{"compound": "Ti2Pt2Ni2InAl", "space_group": "P-4m2", "method": "PBEsol", "density of states within about 0.2 eV of the Fermi level [states/eV per atom]": 0.795}
{"compound": "HfO2 (hafnium oxide)", "space_group": "Pnma", "method": "HSE06", "theoretical band gap [eV]": 6.43, "measured": "HfO2 (monoclinic, P21/c): band gap 6.0 eV (approximate)"}
{"compound": "Y2VPO8", "space_group": "I-4m2", "method": "PBEsol", "mean electron mass [m_e]": 1.75}
{"compound": "Heusler HfNi2Ga", "method": "r2SCAN", "theoretical band gap [eV]": 0.00}
{"compound": "intermetallic LaAg4Ga2", "space_group": "I4/mmm", "method": "r2SCAN+D3(BJ)-ATM+SOC", "theoretical band gap [eV]": 0.00}
{"compound": "NiAs-type NbS", "space_group": "P63/mmc", "method": "mBEEF", "density of states within about 0.2 eV of the Fermi level [states/eV per atom]": 0.632, "mean Fermi velocity [10⁵ m/s]": 5.548}
{"compound": "WPd3", "space_group": "I4/mmm", "system": "+2% uniaxial strain along [110]", "method": "HISS", "volume [Å³/atom]": 14.6}
{"compound": "KSrI3 (potassium strontium iodide)", "space_group": "Cmcm", "system": "at 2 GPa", "method": "PBEsol", "remark": "without LO-TO splitting", "top optical phonon [cm-1]": 157}
{"compound": "Zn3Se2Te", "space_group": "P3m1", "method": "PBEsol+D3", "hole mass (harmonic mean over directions) [m_e]": 0.263}
{"compound": "Sr3InO (strontium indium oxide)", "space_group": "Pm-3m", "system": "-2% biaxial strain in the (001) plane", "method": "r2SCAN", "volume [Å³/atom]": 27.8}
{"compound": "HfWN2 (hafnium tungsten nitride)", "space_group": "P-6m2", "method": "PBEsol", "volume [Å³/atom]": 12.4}
{"compound": "intermetallic ZrPdIn5", "space_group": "P4/mmm", "method": "PBEsol", "phonon-limited resistivity at 300 K [μΩ cm]": 36.1}
{"compound": "TiAlB4 (titanium aluminum boride)", "space_group": "P6/mmm", "system": "1 + 1 superlattice", "method": "PBEsol", "phonon-limited resistivity at 300 K [μΩ cm]": 10.8}
{"compound": "intermetallic Y2ZnAl3", "space_group": "P3m1", "method": "HSE06", "density of states within about 0.2 eV of the Fermi level [states/eV per atom]": 0.371}
{"compound": "CaAgMgSi2 (calcium silver magnesium silicide)", "space_group": "I-4m2", "method": "HSE06", "volume [Å³/atom]": 20.0}
{"compound": "intermetallic Zr3Hg", "space_group": "Pm-3n", "method": "PBEsol", "density of states within about 0.2 eV of the Fermi level [states/eV per atom]": 0.777, "shear modulus (Hill average) [GPa]": 65.88, "Young's modulus (Hill average) [GPa]": 166.4, "elastic constant C11 [GPa]": 236.2, "elastic constant C12 [GPa]": 57.18, "elastic constant C44 [GPa]": 53.57}
{"compound": "Cs3HF2", "space_group": "P-3m1", "method": "rev-vdW-DF2", "remark": "doubtful", "hole mass (harmonic mean over directions) [m_e]": 8.299}
{"compound": "SrOs2O6", "space_group": "P-31m", "system": "+1.5% biaxial strain in the (0001) plane", "method": "r2SCAN", "energy relative to the unstrained cell [meV/atom]": 5.498, "mean in-plane stress, positive in tension [GPa]": 4.328}
{"compound": "ordered Zn0.75Cd0.25S0.25Te0.75", "space_group": "Cm", "method": "HSE06", "hole mass (harmonic mean over directions) [m_e]": 0.276, "shear modulus (Hill average) [GPa]": 22.94, "Young's modulus (Hill average) [GPa]": 59.73, "highest zone-centre vibration of the computed cell [cm⁻¹]": 277.4, "energy of mixing from Zn4STe3 and Cd4STe3 in the I-42m structure [meV/atom]": 5.753, "Poisson's ratio (Hill average)": 0.302}
{"compound": "LaCr2Ge2C", "space_group": "P4/mmm", "method": "r2SCAN", "lattice constant a [Å]": 4.054, "lattice constant c [Å]": 5.762, "density [g/cm³]": 7.016, "mean distance to the nearest neighbour [Å]": 2.351, "mean distance from Ge to its 14 nearest neighbours [Å]": 2.981}
{"compound": "LuIrF6", "space_group": "R-3", "method": "PET-OMat-S (machine-learned potential)", "remark": "without LO-TO splitting", "top optical phonon [cm-1]": 632}
{"compound": "beta-GaSe", "space_group": "P63/mmc", "method": "PBE0", "theoretical band gap [eV]": 2.47, "measured": "band gap 1.92 eV (powder, diffuse reflectance)"}
{"compound": "Mg3Zn3Te5Se", "space_group": "Cm", "method": "PET-OMAD-S (machine-learned potential)", "remark": "doubtful: it includes the strain energy of another functional's geometry", "energy of formation [eV/atom]": -0.55}
{"compound": "intermetallic TiRhCu", "space_group": "C2/c", "system": "+3% biaxial strain in the (010) plane", "method": "BLYP", "volume [Å³/atom]": 15.3}